We ran DFT-PBEsol on a (001)-oriented GeMgY surface (space group I4/mmm) (film thickness 15.1 Å) and found that its density of states within about 0.2 eV of the Fermi energy is 0.295 states/eV per atom.
When the (100) surface of Mn3P (space group I-4) (8.8 Å film) is calculated with DFT-PBEsol (remark: doubtful), the mean nearest-neighbour distance is 2.235 Å, the slab thickness between the outermost nuclei is 8.633 Å and the minimum nearest-neighbour distance is 2.207 Å.
We ran HISS on a (11-20)-oriented GdO2Rb surface (space group R-3m) (film thickness 3.5 Å) and found that its theoretical VBM–CBM gap is 3.72 eV.
We ran DFT-HSE06 on Cu2KNaS2 (space group Imm2) and found that its formation enthalpy is -0.79 eV atom⁻¹.
When HfMgO4Zn (space group Cm) is calculated with DD-PBE0, the theoretical VBM–CBM gap is 5.75 eV.
When a (100)-oriented CuEuOSe surface (space group P4/nmm) (film thickness 3.9 Å) is calculated with DFT-HSE06, the workfunction is 4.79 eV.
When C3Cr2Nb2Si (space group P3m1) is calculated with PET-OMat-S (machine-learned potential), the C44 is 137.1 GPa and the ν (Hill average) is 0.274.
We ran LDA+SOC on a free-standing 2D crystal of 2H-CdI2 (3-layer-thick film) and found that its ionization energy is 6.05 eV.
In experiments on SnSSe (alloy, P-3m1), the band gap is 1.59 eV (nanostructure, diffuse reflectance). We ran HISS on a sheet of SnSSe (space group C2/c) (2 layers) and found that its theoretical VBM–CBM gap is 2.09 eV.
We ran DFT-PBEsol on Ge2NbSc2Ta (space group P-4m2) and found that its formation enthalpy is -0.67 eV atom⁻¹.
When Be_Al (next to 4 As) in Al3As2Sb (space group Pmn21) (sublattice concentration 1/12) is calculated with DFT-PBEsol (remark: doubtful), the energy of substitution is 1.03 eV.
When S4SiTl4 (phase not stated) is measured, the band gap is 2.2 eV. We ran r²SCAN+rVV10 on S4SiTl4 (space group Cc) and found that its theoretical widest gap in the density of states around E_F is 2.271 eV and its theoretical energy gap between occupied and unoccupied states is 2.271 eV.